We ran PBE on TaP (tantalum phosphide) (I4$_{1}$md) (uniaxial strain ∥ [100]: -4.5%) (remark: without LO-TO splitting) and found that its highest optical phonon frequency at Γ is 407 cm^-1. In experiments on unstrained TaP (non-centrosymmetric body-centred tetragonal (NbAs type), I41md), the highest zone-centre phonon is 410.9 cm⁻¹ (single crystal, 300 K, polarized micro-Raman).
We ran HSE03 on LaCrTeO$_{6}$ (P$\bar{3}$1c) and found that its magnetic moment per atom is 0.3 Bohr magnetons per atom.
We ran WC on a freestanding sheet of Mn$_{4}$Se$_{3}$Te (uniaxially strained by +1.5% along a shortest lattice vector, transverse dimensions unchanged) and found that its mean density of states in a window of roughly ±0.2 eV centred on E$_{F}$ is 0.435 states/eV per atom, its spin polarization near E$_{F}$ is 35.77 % and its highest spin moment of any atom is 1.596 Bohr magnetons.
We ran PET-OMAD-S (machine-learned potential) on Ti3Nb3Al2C4 (P3m1) and found that its formation energy per atom is -0.8 eV per atom.